DFT results

AgCuAu2Sn2 [Immm], +1.5% uniaxial strain along [001], other dimensions held
functional: PBE+D3(BJ)
DOS near EF (about ±0.2 eV): 0.346 states/eV per atom

Zn₇Mg [P6̄m2]
functional: DFT-PBE
DOS near EF (about ±0.2 eV): 0.225 states/eV per atom

RuCo₂Si₆ [Immm], under 10 GPa pressure
functional: DFT-PBEsol
DOS near EF (about ±0.2 eV): 0.415 states/eV per atom

PbTiCSn [P3m1]
functional: SCAN
DOS near EF (about ±0.2 eV): 0.572 states/eV per atom

NbWSi₄ [C2/m], uniaxial strain ∥ [010]: -1.5%
functional: rev-vdW-DF2
DOS near EF (about ±0.2 eV): 0.271 states/eV per atom

MgCu₂ [Fd3̄m], under 15 GPa pressure
functional: PW91
DOS near EF (about ±0.2 eV): 0.407 states/eV per atom

Ta₂Nb₂AsP₃ [Pmm2], uniaxial strain ∥ [100]: -1.2%
functional: r2SCAN+rVV10
remark: doubtful: the k-mesh, or the interpolation on it, may be too coarse
DOS near EF (about ±0.2 eV): 0.105 states/eV per atom

HfZrN₂ [P6̄m2], biaxial ε∥ = +1.5%, (112̄0) plane
functional: DFT-PBE
DOS near EF (about ±0.2 eV): 0.286 states/eV per atom
energy relative to the unstrained structure: 8.773 meV/atom
mean in-plane stress σ∥ (positive = tensile): 7.840 GPa

Pb₅Sb [R32], in the Hg₅Sb lattice
functional: DFT-PBEsol
DOS near EF (about ±0.2 eV): 0.450 states/eV per atom

YMnAl [P4/nmm]
functional: PW91
DOS near EF (about ±0.2 eV): 0.870 states/eV per atom
degree of spin polarisation around EF: -39.86 %
maximum local spin moment: 2.322 μB

Zn₄P₂S [P4/mmm]
functional: WC
remark: doubtful
DOS near EF (about ±0.2 eV): 0.300 states/eV per atom

Ag₂InSb [P4/mmm]
functional: DFT (r2SCAN)
DOS near EF (about ±0.2 eV): 0.340 states/eV per atom
mean magnitude of the group velocity on the Fermi surface: 10.10 10⁵ m/s

Ti3NbSi2Pb2 [Pmmm], at 16 GPa
functional: DFT (r2SCAN)
DOS near EF (about ±0.2 eV): 0.572 states/eV per atom

cubic antiperovskite Ni₃ZnN, in the Ni₃ZnC lattice
functional: DFT-PBE
DOS near EF (about ±0.2 eV): 0.678 states/eV per atom
maximum local spin moment: 0.000 μB

Ag₅NiSn₂ [Pmm2], uniaxial strain ∥ [100]: +2%
functional: DFT-PBEsol
DOS near EF (about ±0.2 eV): 0.353 states/eV per atom

anti-CdI2-type tantalum hemicarbide, biaxial ε∥ = -1%, (0001) plane
functional: DFT-PBE
DOS near EF (about ±0.2 eV): 0.230 states/eV per atom
mean magnitude of the group velocity on the Fermi surface: 4.412 10⁵ m/s
energy relative to the unstrained structure: 5.116 meV/atom
mean in-plane stress σ∥ (positive = tensile): -5.751 GPa

Fe2P [P-62m]
functional: DFT-PBEsol
DOS near EF (about ±0.2 eV): 1.138 states/eV per atom
maximum local spin moment: 2.065 μB
lab value: ordered moment 1.7 μB (single crystal, for Fe, 77 K, polarized neutron diffraction at liquid-nitrogen temperature)

LiPbP [P4₂/mmc]
functional: DFT-PBEsol
DOS near EF (about ±0.2 eV): 0.201 states/eV per atom
polycrystalline shear modulus in the Voigt-Reuss-Hill approximation: 8.54 GPa
modulus of elasticity (Hill average): 23.88 GPa
c11: 70.05 GPa
c12: 26.06 GPa
c13: 28.69 GPa

La3AlC [Pm-3m], -3% biaxial strain in the (001) plane
functional: DFT-PBE
remark: doubtful: the k-mesh, or the interpolation on it, may be too coarse
DOS near EF (about ±0.2 eV): 0.747 states/eV per atom

NaAgB2 [P-6m2], at 6 GPa
functional: PBE+D4
DOS near EF (about ±0.2 eV): 0.132 states/eV per atom

AgCu₂Al [F4̄3m]
functional: PW91
DOS near EF (about ±0.2 eV): 0.264 states/eV per atom
mean magnitude of the group velocity on the Fermi surface: 12.43 10⁵ m/s

TiSSe, sheet
functional: DFT-PBE
DOS near EF (about ±0.2 eV): 0.230 states/eV per atom

MnTa [Cmmm]
functional: DFT-PBEsol
DOS near EF (about ±0.2 eV): 1.003 states/eV per atom
mean magnitude of the group velocity on the Fermi surface: 3.985 10⁵ m/s
degree of spin polarisation around EF: 31.72 %
maximum local spin moment: 0.586 μB

GdRh5 [P6/mmm]
functional: WC
DOS near EF (about ±0.2 eV): 1.237 states/eV per atom
degree of spin polarisation around EF: 2.93 %